Simulation summary

DFT-PBEsol predicts that Ni3AgIn6 in P3m1, trigonal (biaxial ε_∥ = -2.4%, (11-20) plane) has a calculated bandgap energy of 0.0 eV.
SCAN gives ordered Sn0.1Si0.9 in R3m, rhombohedral (constrained to the GeSi9 lattice) an average DOS within approximately ±0.2 eV of the Fermi level of 0.060 states/eV per atom.
DFT-r2SCAN predicts that MoPtNi in Imm2 has an average DOS within approximately ±0.2 eV of the Fermi level of 0.632 states/eV per atom and an average Fermi velocity of 4.481 10⁵ m/s.
DFT-PBEsol predicts that GaAl6As5Sb2 in R3m, rhombohedral (biaxial ε_∥ = +1.6%, (0001) plane) (remark: doubtful: the gap is so narrow that the bands may be crossed or inverted) has a calculated E_g^dir of 0.071 eV.
SevenNet-l3i5 (machine-learned potential) gives HfVO4 in P-42_1m, tetragonal (remark: without LO-TO splitting) a maximum zone-center phonon frequency (no LO-TO splitting) of 769 cm^-1.
DFT-PBEsol gives SnAs in Fm-3m, cubic (constrained to the SnP lattice) a mean distance to the closest neighbouring atom of 2.758 Å and an As-site bond length averaged over the 6 nearest neighbours of 2.758 Å.
DFT-PBE gives GeSiO4 in I41md a calculated E_g^dir of 2.728 eV.
CHGNet 0.3.0 (machine-learned potential) predicts that MnGa4 in Im-3m, cubic has a V/N of 18 Å³ per atom.
AM05 gives CrSi in P6_3/mmc, hexagonal a V/N of 16 Å³ per atom. When CrSi (P213) is measured, the volume is 12.33 Å³/atom (diffraction).
DFT-r2SCAN predicts that GdNaInHg in P4/nmm, tetragonal has an E_form of -0.4 eV/atom.
DFT-PBEsol gives Pt5Ir3Si8 in Pm, monoclinic (at 4.5 GPa) a V/N of 14 Å³ per atom.
DFT-PBE predicts that MgPd in Pm-3m, cubic (constrained to the MgAg lattice) (remark: without LO-TO splitting) has a maximum zone-center phonon frequency (no LO-TO splitting) of 180 cm^-1.